When W(NH3)O3 [Cm, monoclinic] is calculated with r2SCAN meta-GGA, the average volume per atom is 10.0 A^3/atom.
When NbON [I4_1md, tetragonal] is calculated with optB86b-vdW, the average volume per atom is 13.2 A^3/atom. Experiment gives NbON (P21/c) a volume of 10.65 Å³/atom (diffraction).
We ran r2SCAN meta-GGA on TiRuH [P4/mmm, tetragonal] and found that its average volume per atom is 10.6 A^3/atom.
We ran r2SCAN+rVV10 on LiBF4 [I4_1/amd, tetragonal] and found that its average volume per atom is 9.3 A^3/atom. In experiments on LiBF4 (P3121), the volume is 12.67 Å³/atom (200 K, diffraction).
When NpTc3C [Pm-3m, cubic] is calculated with r2SCAN meta-GGA, the average volume per atom is 14.4 A^3/atom.
We ran r2SCAN meta-GGA on Ho3ScO6 [R-3] and found that its average volume per atom is 13.8 A^3/atom.
When CuBeAlTe3 [I-42d, tetragonal] is calculated with r2SCAN meta-GGA, the average volume per atom is 25.8 A^3/atom.
When Pd2BiSb [P-6m2, hexagonal] is calculated with r2SCAN meta-GGA, the average volume per atom is 21.6 A^3/atom.
We ran DFT (PBEsol) on HfTi2O [Cmmm, orthorhombic] and found that its average volume per atom is 14.2 A^3/atom.
When Tl2TeO3 [Cm, monoclinic] is calculated with r2SCAN+rVV10, the average volume per atom is 20.8 A^3/atom. Experiment gives Tl2TeO3 (Pban) a volume of 20.17 Å³/atom (298 K, diffraction).
We ran r2SCAN meta-GGA on LuAgSe2 [P-421m] and found that its average volume per atom is 23.5 A^3/atom.
When K3V5O14 [P31m, trigonal] is calculated with r2SCAN+rVV10, the average volume per atom is 14.3 A^3/atom. In the lab, it shows a volume of 14.72 Å³/atom (100 K, diffraction).
When YZrS [P4/nmm] is calculated with r2SCAN meta-GGA, the average volume per atom is 22.6 A^3/atom.
We ran r2SCAN+rVV10 on defect chalcopyrite CdGa2S4 [I-4] and found that its average volume per atom is 22.4 A^3/atom. As measured, it has a volume of 22.37 Å³/atom (diffraction).
When PbPoF6 [Fm-3m, cubic] is calculated with r2SCAN+rVV10, the average volume per atom is 23.9 A^3/atom.
We ran r2SCAN meta-GGA on Na3Li4Mg3Cl13 [P6_3, hexagonal] and found that its average volume per atom is 24.4 A^3/atom.
When Li2GeTe3 [Cmc21] is calculated with HSE06 hybrid DFT, the average volume per atom is 30.6 A^3/atom.
We ran r2SCAN+rVV10 on HfOS [P2_13, cubic] and found that its average volume per atom is 15.1 A^3/atom.
When PtPb [P6_3/mmc, hexagonal] is calculated with r2SCAN meta-GGA, the average volume per atom is 22.3 A^3/atom. In experiments on it, the volume is 21.49 Å³/atom (diffraction).
When RbWCl6 [R-3, rhombohedral] is calculated with r2SCAN+rVV10, the average volume per atom is 26.2 A^3/atom.
We ran DFT (PBE) on KZrS2 [R-3m, rhombohedral] and found that its average volume per atom is 22.7 A^3/atom.
We ran r2SCAN meta-GGA on K2TiF6 [P-3m1] and found that its average volume per atom is 14.4 A^3/atom. Experimentally, it has a volume of 14.63 Å³/atom (diffraction).
When Si2ON2 [Cmc21] is calculated with r2SCAN meta-GGA, the average volume per atom is 11.9 A^3/atom. When it is measured, the volume is 11.70 Å³/atom (diffraction).
We ran HSE06 hybrid DFT on SrZnO2 [P4/mmm, tetragonal] and found that its average volume per atom is 13.8 A^3/atom. As measured, SrZnO2 (Pnma) has a volume of 13.90 Å³/atom (diffraction).
We ran r2SCAN meta-GGA on TlCu4S3 [P4/mmm] and found that its average volume per atom is 17.5 A^3/atom.
When ScRh3C [Pm-3m, cubic] is calculated with r2SCAN meta-GGA, the average volume per atom is 13.5 A^3/atom.
We ran r2SCAN meta-GGA on Li2BaGeSe4 [I-42m, tetragonal] and found that its average volume per atom is 25.9 A^3/atom.
We ran r2SCAN meta-GGA on Rb4CaF6 [R-3c, rhombohedral] and found that its average volume per atom is 20.3 A^3/atom.
When KMgHF2 [P-3m1] is calculated with r2SCAN+rVV10, the average volume per atom is 12.5 A^3/atom.
We ran r2SCAN meta-GGA on Zr6RhBi2 [P-62m, hexagonal] and found that its average volume per atom is 22.6 A^3/atom.
We ran r2SCAN+D4 on GeAsS [C2/m, monoclinic] and found that its average volume per atom is 24.3 A^3/atom.
When La2GeI2 [P-3m1, trigonal] is calculated with r2SCAN+rVV10, the average volume per atom is 37.7 A^3/atom. Experimentally, La2GeI2 (P-3m1) has a volume of 37.29 Å³/atom (diffraction).